## LiAgSbNi₃O₈ [R3m]
PBEsol results
V/N: 10.8 Å³/atom

## Sb2S3 [R-3m]
PBE+D3(BJ) results
V/N: 23.5 Å³/atom
measured: Sb2S3 (Pnma): volume 24.30 Å³/atom (diffraction)

## InGa4AlSb6 [Cm], -1.5% biaxial strain in the (001) plane
r2SCAN results
V/N: 29.4 Å³/atom

## ordered Na₀.₇₅Li₀.₂₅S [P-3m1], under biaxial strain of -1.2% in the (0001) plane
LDA results
V/N: 18.8 Å³/atom

## MoSeTe [P-3m1]
LDA results
V/N: 21.5 Å³/atom

## La2Y2Lu2O9 [P3m1], -1.2% uniaxial strain along [0001]
r2SCAN results
V/N: 14.1 Å³/atom

## Pb₃CoIrO₆ [R-3c]
PBE+U results
V/N: 14.9 Å³/atom

## ordered SnS₁.₂₅Se₀.₇₅ [Cm], ordered Cm structure with 54% unlike-atom pairs
LDA results
V/N: 22.7 Å³/atom

## ordered Ge₀.₂₅Si₀.₇₅ [R3m], under biaxial strain of -0.75% in the (0001) plane
LDA results
V/N: 19.8 Å³/atom

## MnVC₂ [P-6m2], uniaxial [0001] strain of -3%
MACE-MPA-0 (machine-learned potential) results
V/N: 8.6 Å³/atom

## Hf₂Ta [P3m1]
LDA results
V/N: 19.3 Å³/atom

## ZrGeSi₂O₈ [P3m1]
rigid-ion Morse (force field) results
V/N: 21.5 Å³/atom

## BiVO4 [Cmmm]
PET-OMat-S (machine-learned potential) results
V/N: 13.3 Å³/atom
measured: BiVO4 (Pbcn): volume 13.46 Å³/atom (diffraction)

## YFe2B [P6222]
PBE results
V/N: 13.8 Å³/atom

## Nb₆AlSiC₄ [P-6m2]
r2SCAN results
V/N: 13.2 Å³/atom

## PbGe3 [Cmcm]
r2SCAN results
V/N: 27.2 Å³/atom